Benchmark for Pt8Al21 (I41/a)

Formation energy
- calculated, r2SCAN meta-GGA: -0.809 eV/atom
- experiment: -2088 kJ/mol, or -0.7462 eV/atom (formation enthalpy, quoted from the de Boer and Pretorius compilations)

Lattice constant a
- calculated, r2SCAN meta-GGA: 12.96 Å
- experiment: 12.961 Å (powder X-ray diffraction)

Lattice constant c
- calculated, r2SCAN meta-GGA: 10.69 Å
- experiment: 10.676 Å (powder X-ray diffraction)